DFT results

MACE-MPA-0 (machine-learned potential) predicts that Sc3TaO7 (C2221) has a formation energy of -3.43 eV per atom.

rev-vdW-DF2 predicts that rhombohedral WSe2 (R3m) (fixed WS2 cell) has a shear modulus (Hill average) of 71.41 GPa, a Young's modulus (Hill average) of 177.8 GPa, an elastic constant C11 of 287.0 GPa, an elastic constant C12 of 67.56 GPa and an elastic constant C13 of 58.18 GPa. Experimentally, WSe2 (P63/mmc) has a Young's modulus of 258.6 GPa (monolayer).

AM05 predicts that monoclinic SnSi7 (Pm) has a lowest optical phonon at the zone centre (negative if imaginary) of -67.33 cm⁻¹.

GGA-PBE predicts that tetragonal ZrO2 (I4_1/amd) (fixed TiO2 cell) has a lowest optical phonon at the zone centre (negative if imaginary) of -197.4 cm⁻¹, a mean electronic relative permittivity of 4.512, a long-wavelength refractive index (mean over directions) of 2.124 and a birefringence (extraordinary less ordinary index) of -0.104. In experiments on unstrained ZrO2 (baddeleyite, P21/c), the size of the birefringence is 0.07 (greatest minus least index). In experiments on unstrained ZrO2 (phase not stated), the electronic permittivity is 4.8 (from refractive index squared) and the refractive index is 2.1 (at 633 nm).

GGA-PBEsol predicts that Ruddlesden-Popper ZrSr2O4 (at 12 GPa) has a volume of 14.1 Å³ per atom.

r²SCAN predicts that orthorhombic Al2Mo3Nb3 (Pmm2) (under uniaxial strain of +1.6% in the [100] direction) has a volume of 16.3 Å³ per atom.

rSCAN gives monoclinic WGeSi (Cm) (under uniaxial strain of +1% in the [010] direction) a density of states within about 0.2 eV of the Fermi level of 0.104 states/eV per atom.

PBEsol0 gives monoclinic Al4ScYN6 (Cm) (fixed YScGa4N6 cell) a theoretical band gap of 4.52 eV.

PET-OMat-S (machine-learned potential) gives a free-standing 2D crystal of SnZrSe4 (isotropic in-plane strain of +1.2%) a lowest optical phonon at the zone centre (negative if imaginary) of 16.54 cm⁻¹.

GGA-PBEsol gives InGa6Sb7 (Imm2) (+1.5% uniaxial strain along [010], other dimensions held) a theoretical band gap of 0.00 eV.

GGA-PBE gives trigonal GaInNAs (P3m1) (remark: without LO-TO splitting) a highest zone-center phonon frequency of 558 cm⁻¹.

GGA-PBEsol predicts that orthorhombic Sn2HfSiO8 (Cmm2) (uniaxial ε_[010] = -2.25%, ε⊥ = 0) has a mean electron effective mass of 0.32 electron masses.

PET-OMat-S (machine-learned potential) gives theta-CuGa2 (P4/mmm) (+4.5% biaxial strain in the (001) plane) a volume of 16.6 Å³ per atom. Experiment gives unstrained CuGa2 (P4/mmm) a volume of 15.59 Å³/atom (diffraction).

GGA-PBE gives orthorhombic ZrNbTaHfO8 (Cmm2) (under uniaxial strain of +1% in the [100] direction) an energy relative to the unstrained cell of 1.274 meV/atom and a uniaxial stress, positive in tension of 3.515 GPa.

rev-vdW-DF2 gives hexagonal BN (P-6m2) ((0001) in-plane biaxial strain of -3%) (remark: doubtful) a hole mass (harmonic mean over directions) of 0.875 m_e.

vdW-DF2 gives cubic PtVSi (F-43m) a density of states within about 0.2 eV of the Fermi level of 0.799 states/eV per atom, a mean Fermi velocity of 1.567 10⁵ m/s, a spin polarisation near the Fermi level of 99.85 % and a largest spin moment on one atom of 1.048 μB.